{"formula": "cubic AlBa2SbO6", "sg": "Fm-3m", "xc": "r²SCANh", "volume [Å3/atom]": 12.6}
{"formula": "tetragonal CrAuCs2Br6", "sg": "I4/mmm", "xc": "r²SCAN+rVV10", "volume [Å3/atom]": 30.5}
{"formula": "CsLiPb2", "sg": "I-42d", "xc": "r2SCAN", "volume [Å3/atom]": 39.6}
{"formula": "monoclinic WScO4", "sg": "C2/m", "xc": "r2SCAN", "volume [Å3/atom]": 11.5}
{"formula": "tetragonal PtCr3N", "sg": "P-4m2", "xc": "r²SCAN+rVV10", "volume [Å3/atom]": 12.2}
{"formula": "cubic ThNiO3", "sg": "Pm-3m", "xc": "r²SCAN+U", "volume [Å3/atom]": 11.3}
{"formula": "γ-cadmium(II) hydroxide", "experiment": "volume = 9.85 Å³/atom (diffraction)", "xc": "r²SCAN+D4", "volume [Å3/atom]": 9.8}
{"formula": "Ba2BN2H3", "sg": "I4mm", "xc": "r2SCAN", "volume [Å3/atom]": 15.9}
{"formula": "trigonal zinc difluoride", "sg": "P-3m1", "experiment": "ZnF2 (P42/mnm): volume = 11.55 Å³/atom (diffraction)", "xc": "PBE", "volume [Å3/atom]": 15.1}
{"formula": "MnIrSi", "sg": "Pnma", "xc": "PBE", "volume [Å3/atom]": 14.1}
{"formula": "orthorhombic CrNa2O3", "sg": "Fddd", "xc": "r²SCAN+U", "volume [Å3/atom]": 10.3}
{"formula": "TlCr(SO4)2", "sg": "C2/m", "xc": "r²SCAN+U", "volume [Å3/atom]": 14.2}
{"formula": "tetragonal Mo2W3La2N9", "sg": "P4/mmm", "xc": "r2SCAN", "volume [Å3/atom]": 12.3}
{"formula": "Li4CoRuO6", "sg": "C2", "xc": "r2SCAN", "volume [Å3/atom]": 8.4}
{"formula": "AgInTe2", "sg": "R-3m", "experiment": "AgInTe2 (I-42d): volume = 33.02 Å³/atom (diffraction)", "xc": "r2SCAN", "volume [Å3/atom]": 27.2}
{"formula": "rhombohedral Mg3Lu", "sg": "R3m", "xc": "r2SCAN", "volume [Å3/atom]": 24.3}
{"formula": "beta-platinum dibromide", "sg": "R-3", "xc": "r²SCAN+rVV10", "volume [Å3/atom]": 27.0}
{"formula": "cubic OsZrSe", "sg": "F-43m", "xc": "r²SCAN+rVV10", "volume [Å3/atom]": 19.1}
{"formula": "orthorhombic MnLiGe2O6", "sg": "Pmna", "xc": "r²SCAN+U+rVV10", "volume [Å3/atom]": 11.1}
{"formula": "hexagonal UCaF6", "sg": "P-6m2", "xc": "r2SCAN", "volume [Å3/atom]": 12.5}
{"formula": "tetragonal Mn2LiSb2", "sg": "P-4m2", "xc": "r2SCAN", "volume [Å3/atom]": 25.8}
{"formula": "hexagonal Cu4NaSe4", "sg": "P63/mmc", "xc": "r2SCAN", "volume [Å3/atom]": 19.6}
{"formula": "orthorhombic TaK3S4", "sg": "Cmc21", "experiment": "TaK3S4 (Pnma): volume = 29.71 Å³/atom (293 K, diffraction)", "xc": "PBE", "volume [Å3/atom]": 30.6}
{"formula": "orthorhombic Cs4AsI", "sg": "Pmn21", "xc": "r²SCAN+rVV10", "volume [Å3/atom]": 49.8}